Task: estimate the SevenNet-l3i5 (machine-learned potential) result for ordered Sc$_{0.2}$In$_{0.6}$Al$_{0.2}$N [R3m].
Answer: lowest optical-branch frequency at the BZ center (negative for an imaginary mode) 53.71 cm-1

In the lab, unstrained BaSbO3 (breathing-distorted cubic perovskite, Fm-3m) shows a smallest direct gap of 2.54 eV (powder, 300 K, diffuse reflectance spectroscopy).
Task: estimate the HSE06 result for BaSbO$_{3}$ [R-3] ((11-20) in-plane biaxial strain of -2.25%).
Answer: computed direct band gap 2.777 eV, strain-induced change in total energy 10.71 meV/atom and mean in-plane stress (negative in compression) -5.314 GPa

Q: What does PET-OMat-S (machine-learned potential) give for AlB$_{2}$As$_{3}$ [I-4m2] (at 2.5 gigapascals)?
A: The average κ$_{L}$ at 300 K is 90.30 W m⁻¹ K⁻¹, the κ$_{ph}$(300 K) perpendicular to the c axis is 107.0 W m⁻¹ K⁻¹, the c-axis κ$_{lat}$ at 300 K is 56.89 W m⁻¹ K⁻¹ and the isotopically pure lattice thermal conductivity κ$_{pure}$ at 300 K, averaged over x, y and z is 91.98 W m⁻¹ K⁻¹.

Q: What does PBEsol give for Cd$_{2}$VO$_{4}$ [C2/m]?
A: The mean atomic volume is 13.0 Å3/atom.